{"formula": "Th2Co11Ni6 intermetallic", "sg": "R-3m, rhombohedral", "xc": "DFT (r2SCAN)", "mean atomic volume [A^3/atom]": 12.8}
{"formula": "CoFe2S4", "sg": "Fd-3m", "xc": "DFT-PBE", "mean atomic volume [A^3/atom]": 14.7}
{"formula": "AgPt2O4", "sg": "R-3m", "xc": "DFT (r2SCAN)", "mean atomic volume [A^3/atom]": 12.8}
{"formula": "Li4NbSe2Cl3", "sg": "P-6m2, hexagonal", "xc": "HSE06+D3", "mean atomic volume [A^3/atom]": 15.9}
{"formula": "lithium zinc aluminum sulfide Li3ZnAlS4", "sg": "C2221, orthorhombic", "xc": "r2SCANh", "mean atomic volume [A^3/atom]": 18.6}
{"formula": "scheelite-type BaMoO4", "sg": "I41/a, tetragonal", "xc": "hybrid DFT (HSE06)", "mean atomic volume [A^3/atom]": 16.9, "observed": "volume 16.67 Å³/atom (298 K, diffraction)"}
{"formula": "CuGaI2Br2", "sg": "C2, monoclinic", "xc": "r2SCAN+rVV10", "mean atomic volume [A^3/atom]": 32.1}
{"formula": "Nb3Mn8Al intermetallic", "sg": "P3m1, trigonal", "xc": "DFT (r2SCAN)", "mean atomic volume [A^3/atom]": 14.0}
{"formula": "K2AgAuO4", "sg": "Immm", "xc": "DFT (r2SCAN)", "mean atomic volume [A^3/atom]": 18.8}
{"formula": "Fe3V2O8", "sg": "C2/m", "xc": "DFT (r2SCAN)", "mean atomic volume [A^3/atom]": 10.9}
{"formula": "ordered Rb0.5K0.5AuTe", "sg": "P-3m1, trigonal", "xc": "r2SCAN+rVV10", "mean atomic volume [A^3/atom]": 31.7}
{"formula": "sodium manganese oxide NaMn4O8", "sg": "P41, tetragonal", "xc": "r2SCAN+U", "mean atomic volume [A^3/atom]": 10.8}